TiO(SO4) (titanium oxide sulfate) (space group C2/c)
functional: r2SCAN+rVV10
cell volume per atom: 11.8 A^3/atom
lab value: TiO(SO4) (Pnma): volume 12.95 Å³/atom (298 K, diffraction)

Cs3BiSe3 (space group P213)
functional: r2SCAN
bulk elastic modulus: 11 GPa

Sr4Zn3Ga (space group Pmm2), (001) slab
functional: r2SCAN
remark: on the first side of (001), N next to Sr, H to Sr and Zn
kinetic barrier to dissociation of surface-bound NH3 with the r2SCAN meta-GGA: 0.84 eV
Ea(NH3(g) dissociative adsorption, r2SCAN): 0.18 eV
adsorption energy ΔE_ads of NH3 dissociated into neighboring fragments, calculated with r2SCAN: -1.66 eV
transition-state (TS) energy for NH3 splitting at the r2SCAN level: 0.184 eV

Ag2MgSiTe4 (space group I-42m)
functional: a search for surface states (r2SCAN+rVV10)
calculated band gap narrowing due to unoccupied surface states: 0.00 eV
calculated in-gap extent of occupied surface states above the bulk VBM: 0.00 eV
calculated energy range of the band gap covered by surface states: 0.00 eV